First-principles data

Calculations on a B2 FeSi(221) slab (NM calculation) with DFT-r2SCAN yield a work function of 4.68 eV. Calculations on the (131) surface of YCoGe2 (Cmcm) (no spin) with DFT-r2SCAN yield a work function of 4.13 eV. Calculations on a Co2MoTiSi2(110) slab (I-42d) (NM calculation) with r2SCAN+rVV10 yield a work function of 4.47 eV. With DFT-r2SCAN, we obtain for an AlPt3O2(10-10) slab (P-3m1) a work function of 5.28 eV. With DFT-r2SCAN, we obtain for a Ni2Ta5C5(110) slab (I4/mmm) (NM calculation) a work function of 3.87 eV. With DFT-r2SCAN, we obtain for a SnPtY(010) slab (Pnma) a work function of 3.99 eV. Calculations on an Ir3CoFe2(111) slab (Cmmm) with DFT-r2SCAN yield a work function of 4.77 eV. Calculations on an Al2Ti4N(01-13) slab (P-3m1) with DFT-r2SCAN yield a work function of 3.91 eV. Calculations on a CoVLiGe(100) slab (F-43m) with DFT-r2SCAN yield a work function of 3.89 eV. Calculations on an InPdCoSc(112) slab (P4/nmm) with r2SCAN+rVV10 yield a work function of 4.18 eV. With DFT-r2SCAN, we obtain for a PtIrMn2(101) slab (P4/mmm) a work function of 4.41 eV. With DFT-r2SCAN, we obtain for an Al4CuMn4Ge(211) slab (P4/m) a work function of 4.48 eV. Calculations on a CoMn6Nb4Si(01-12) slab (P-3m1) (NM calculation) with DFT-PBEsol yield a work function of 4.26 eV. Calculations on the (101) surface of FeNiSi (Pnma) with DFT-r2SCAN yield a work function of 4.55 eV. Calculations on the (010) surface of Ti2TaC3 (Pnma) with DFT-r2SCAN yield a work function of 3.86 eV. With DFT-r2SCAN, we obtain for a V6SiC3(20-1) slab (P2_1/m) a work function of 4.30 eV. Calculations on a Cr2Y2C3(001) slab (C2/m) with DFT-r2SCAN yield a work function of 3.89 eV. With DFT-r2SCAN, we obtain for a tau-Co20Ti3B6(111) slab a work function of 4.59 eV. With DFT-r2SCAN, we obtain for the (110) surface of Sr3ThFe4Sn12 (Pm-3n) a work function of 3.28 eV. Calculations on an IrSi(410) slab (P2_13) with DFT-r2SCAN yield a work function of 4.91 eV. When IrSi (Pnma) is measured, the work function is 5.08 eV (photoemission in UHV). Calculations on a Fe6SiB(120) slab (P2_1/m) with DFT-r2SCAN yield a work function of 4.54 eV. With DFT-r2SCAN, we obtain for the (221) surface of Mn2CoAl (P42/mnm) a work function of 4.54 eV. Calculations on a Fe5Si3(110) slab (P4/mmm) with DFT-r2SCAN yield a work function of 4.62 eV. Calculations on a PdMgCa4Si2(211) slab (I4/mcm) with DFT-r2SCAN yield a work function of 2.48 eV. Calculations on a GaCu4Mn(01-13) slab (P-3m1) with DFT-r2SCAN yield a work function of 4.54 eV. With DFT-r2SCAN, we obtain for a CrVZr2As2(010) slab (Pmc2_1) a work function of 3.55 eV. Calculations on a Ru3CrSi2(10-12) slab (P-3m1) with DFT-r2SCAN yield a work function of 4.67 eV. With DFT-r2SCAN, we obtain for a GaIr2NiMn4(114) slab (I-4m2) a work function of 4.71 eV. With DFT-r2SCAN, we obtain for the (211) surface of TiTc (Pm-3m) a work function of 3.97 eV. Calculations on the (310) surface of Ti4O5 (I4/m) with DFT-r2SCAN yield a work function of 2.15 eV. With DFT-r2SCAN, we obtain for an AlRh5V2Mg2(11-20) slab (R-3m) a work function of 4.34 eV. Calculations on a FeSi2(111) slab (P4/mmm) with DFT-r2SCAN yield a work function of 4.89 eV. When FeSi2 (Cmce) is measured, the work function is 4.7 eV (film, ultraviolet photoelectron spectroscopy).